Calculated properties

Ba3 Na1 O6 Sb1 in #167 | DFT-PBE | theoretical bandgap energy: 3.31 eV
4H-ZnS | HSE06@PBE | theoretical bandgap energy: 3.21 eV [experiment: band gap = 3.85 eV (4H)]
InAlS3 (indium aluminum sulfide) in #148, (10-10) face, 5.5 Å thick | HSE06@PBE | theoretical bandgap energy: 2.77 eV
GaAs (gallium arsenide), (110) face, 4.0 Å thick | LDA (VWN) | theoretical bandgap energy: 1.41 eV [experiment: bulk GaAs (F-43m): band gap = 1.43 eV (bulk)]
ordered PtGe0.5Si0.5, (010)-cut slab, ≈12-Å-thick layer with the outermost Ge substituted by Pb, indices in the ordered crystal's lattice basis | DFT-PBE | theoretical bandgap energy: 0.00 eV
intermetallic LiAg2Cd in #225, (110) face, 7.0 Å thick | revPBE+D3(BJ) | theoretical bandgap energy: 0.00 eV
VNbC2 (vanadium niobium carbide) in #187, (11-20) face, 4.4 Å thick | DFT-PBEsol | theoretical bandgap energy: 0.00 eV
YScAlN3 (yttrium scandium aluminum nitride) in #156, (11-20) face, 9.5 Å thick | DFT-r2SCAN | theoretical bandgap energy: 1.32 eV
ZrSiO4 in P2 | HSE06@PBE | theoretical bandgap energy: 6.69 eV [experiment: ZrSiO4 (I41/amd): band gap = 7.1 eV (estimate from synchrotron-excited luminescence spectra)]
K1 Li2 P1 S4 in #121 | HSE06@PBE | theoretical bandgap energy: 3.57 eV
Fe1 Mn1 Se1 Te1 in #25, 2D sheet, layer number N = 1 | PBE+D3(BJ) | theoretical bandgap energy: 0.00 eV
Al1 As3 Ga2 In1 Sb1 in #6 | DFT-r2SCAN | theoretical bandgap energy: 0.66 eV
Bi1 Sb1 Se2 Te1 in #160, 2D sheet, layer count 2 | HSE06@PBE | theoretical bandgap energy: 1.13 eV [experiment: bulk Bi1 Sb1 Se2 Te1 (tetradymite solid solution, R-3m): band gap = 0.3 eV (77 K, scanning tunneling spectroscopy)]
AuH4CoO4 in P-1 | DFT-HSE06 | theoretical bandgap energy: 0.00 eV
S2 Se2 Sn1 Zr1 in #8 | r2SCAN+rVV10 | theoretical bandgap energy: 0.00 eV
Ge2 S5 Se3 Sn2, 2D sheet | DFT-HSE06 | theoretical bandgap energy: 1.13 eV
intermetallic YScPb in #139, (100) face, 9.0 Å thick | rev-vdW-DF2 | theoretical bandgap energy: 0.00 eV
ordered Si0.5Ge0.25Sn0.25 in #160, (11-20) face, H-capped slab of thickness 8.2 Å | DFT-PBE | theoretical bandgap energy: 1.13 eV
ε-GaSe, 2D sheet, layer count 4 | GLLB-SC | theoretical bandgap energy: 1.89 eV [experiment: GaSe (trilayer, P-6m2): band gap = 2.3 eV (few layers, film, 3 layers, scanning tunnelling spectroscopy)]
Bi1 Cu1 O1 Te1 in #129, (100) face, 8.0 Å thick | DFT-PBEsol (remark: doubtful: the gap is so narrow that the bands may be crossed or inverted) | theoretical bandgap energy: 0.08 eV [experiment: bulk Bi1 Cu1 O1 Te1 (P4/nmm): optical gap = 0.4 eV (optical absorption)]
ordered Sn0.5Ge0.5Se in #26, 2D sheet, layer count 3 | HSE06@PBE | theoretical bandgap energy: 0.97 eV
hexagonal CrSi2, (0001) face, 10.5 Å thick | DFT-PBEsol | theoretical bandgap energy: 0.00 eV [experiment: bulk CrSi2 (P6222): band gap = 0.3 eV (approximate)]
C2 Si1 in #164 | DFT-r2SCAN | theoretical bandgap energy: 0.26 eV
rock-salt AlN | DFT-PBE | theoretical bandgap energy: 4.62 eV [experiment: AlN (2H, P63mc): band gap = 6.2 eV (300 K)]